Computed values

hexagonal CoNiP
functional: r2SCAN
average volume per atom: 10.5 A^3/atom

orthorhombic dicobalt phosphide
functional: r2SCAN
average volume per atom: 10.6 A^3/atom
observed: volume 10.92 Å³/atom (diffraction)

AcGaGe [Imma]
functional: r2SCAN
average volume per atom: 25.8 A^3/atom

La$_2$Rh$_2$Al [C2/c]
functional: PBEsol
average volume per atom: 21.5 A^3/atom

PbMg(CO3)2 [R-3]
functional: r2SCAN
average volume per atom: 11.6 A^3/atom

B2 YCu
functional: r2SCAN
average volume per atom: 20.8 A^3/atom

Sm$_3$Sc$_3$Pd$_2$Pt [P$\bar{6}$2m]
functional: BEEF-vdW
average volume per atom: 23.9 A^3/atom

Na$_5$Sc$_3$O$_6$F$_2$ [R$\bar{3}$m]
functional: r2SCAN
average volume per atom: 11.7 A^3/atom